DFT results

- orthorhombic ordered Sc$_{0.5}$In$_{0.25}$Al$_{0.25}$N (Pmmm, orthorhombic), at 5 GPa: PET-MAD-S 1.6 (machine-learned potential) volume 10.7 Å³/atom
- Al2 Lu1 O6 Y1 (P-3m1, no. 164), biaxially strained by -2.4% in the (0001) plane: PBEsol calculated band gap 3.83 eV
- cristobalite-type AlPO$_{4}$ (I$\bar{4}$, tetragonal): LDA energy of formation -2.94 eV/atom; vs observed: AlPO4 (hexagonal, P3121): formation enthalpy -1734 kJ/mol (298.15 K)
- HfZr4O10 (I4/mmm), -2.25% biaxial strain in the (001) plane, other dimensions held: SevenNet-l3i5+D3(BJ) (machine-learned potential) energy relative to the unstrained cell 19.59 meV/atom, mean in-plane stress, positive in tension -12.53 GPa
- trigonal PtSSe (P3m1, trigonal), +1% uniaxial strain along [1-100]: optB88-vdW density of states within about 0.4 eV of the Fermi level 0.205 states/eV per atom
- cubic CO$_{2}$ (Fd$\bar{3}$m, cubic): PBE (remark: doubtful) energy of formation -0.30 eV/atom
- Ge$_{2}$PBr, 2D form, -1.2% uniaxial strain along a shortest lattice vector: PBE lattice constant a 3.735 Å, lattice constant b 4.628 Å, mean distance to the nearest neighbour 2.504 Å, height between the outermost atoms 8.681 Å, shortest distance from P to its first shell of neighbours 2.423 Å, longest distance from P to its first shell of neighbours 2.493 Å
- monoclinic ZrGeSiO$_{6}$ (P2, monoclinic): PBE shortest distance from Ge to its first shell of neighbours 1.750 Å, longest distance from Ge to its first shell of neighbours 1.751 Å
- monoclinic Y$_{3}$In$_{2}$Al$_{2}$GaN$_{8}$ (Cm, monoclinic), -1.2% uniaxial strain along [100]: PET-OMAD-S (machine-learned potential) volume 11.8 Å³/atom
- rhombohedral Ga$_{2}$CS (R3m, rhombohedral), +2% uniaxial strain along [0001], other dimensions held: PBE mean distance to the nearest neighbour 2.092 Å, shortest distance from Ga to its first shell of neighbours 1.979 Å, longest distance from Ga to its first shell of neighbours 2.055 Å
- orthorhombic ordered PbS$_{0.25}$Se$_{0.25}$Te$_{0.5}$ (Pmm2, orthorhombic): PBEsol (remark: doubtful: the result may have an error that comes from the set-up or the analysis) mean electron mass 0.14 m_e
- cubic InFeO$_{3}$ (Pm$\bar{3}$m, cubic): SevenNet-0 (machine-learned potential) bulk modulus 124 GPa
- orthorhombic ordered Ta$_{0.5}$Nb$_{0.5}$N (Pmm2, orthorhombic), at 10 GPa: LDA volume 10.2 Å³/atom
- hexagonal MnS (P6$_{3}$mc, hexagonal), at 2 GPa: PBE (remark: doubtful) volume 13.1 Å³/atom; vs observed: MnS (F-43m) at ambient pressure: volume 21.95 Å³/atom (diffraction)
- trigonal ordered In$_{0.25}$Ga$_{0.75}$Se$_{0.5}$S$_{0.5}$ (P3m1, trigonal), at 1.5 GPa: PBE+D3(BJ) (remark: without LO-TO splitting) top optical phonon 329 cm-1
- rhombohedral CaB$_{2}$SnO$_{6}$ (R$\bar{3}$, rhombohedral), at 16 GPa: PBE hole mass (harmonic mean over directions) 2.395 m_e
- Mo₂ReS₈W (Pmm2, orthorhombic): revPBE density of states within about 0.4 eV of the Fermi level 0.242 states/eV per atom
- AuInSn3 (Cc), -1.5% uniaxial strain along [001], other dimensions held: r²SCAN mean distance to the nearest neighbour 2.861 Å, shortest distance from Sn to its first shell of neighbours 2.845 Å, longest distance from Sn to its first shell of neighbours 3.044 Å
- orthorhombic SrSc$_{2}$TiO$_{6}$ (Imm2, orthorhombic): PBEsol calculated smallest direct gap 2.931 eV
- Ag2FBr (R-3m): PET-MAD-S 1.6 (machine-learned potential) shear modulus (Hill average) 10.91 GPa, Young's modulus (Hill average) 30.60 GPa, elastic constant C11 81.22 GPa, elastic constant C12 59.09 GPa, elastic constant C13 43.38 GPa, elastic constant C33 49.77 GPa
- CdCl$_{2}$, 2D form: rSCAN mean electron mass 0.47 m_e
- Pb3HgS2Se2 (Cm): PET-OMat-S (machine-learned potential) (remark: without LO-TO splitting) top optical phonon 223 cm-1
- cubic KMgLaWO$_{6}$ (F$\bar{4}$3m, cubic): PBE energy of formation -2.62 eV/atom
- Bi$_{2}$Te$_{3}$, 2D form, -1% biaxial strain in its plane: PBE0@PBE electron affinity 3.75 eV
- tetragonal Ba$_{2}$PbTi$_{3}$O$_{9}$ (P4/mmm, tetragonal): PBEsol lowest optical phonon at the zone centre (negative if imaginary) -169.1 cm⁻¹
- trigonal In$_{5}$GaP$_{6}$ (P3m1, trigonal): LDA energy of formation -0.21 eV/atom
- HfS$_{2}$, 2D form, +3% uniaxial strain in its plane, at right angles to a shortest lattice vector: PBE ionization energy 6.45 eV
- tetragonal Ba$_{2}$BiNbO$_{6}$ (P4/mmm, tetragonal): PBE volume 16.5 Å³/atom
- Pt4Pd2Si3 (Amm2): PBE volume 14.7 Å³/atom
- Ga3Al3N5As (Cm), +1% biaxial strain in the (001) plane: PBE longest distance from Ga to its first shell of neighbours 2.067 Å, strain normal to the (001) plane -0.776 %
- Mg3CdO4 (Pm-3m): SevenNet-0 (machine-learned potential) lowest optical phonon at the zone centre (negative if imaginary) 122.8 cm⁻¹
- rhombohedral MgFeO$_{2}$ (R$\bar{3}$m, rhombohedral), -0.8% biaxial strain in the (0001) plane: PBEsol lattice constant a 2.931 Å, lattice constant c 15.11 Å, density 4.968 g/cm³, mean distance to the nearest neighbour 2.090 Å, shortest distance from Mg to its first shell of neighbours 2.070 Å, longest distance from Mg to its first shell of neighbours 2.070 Å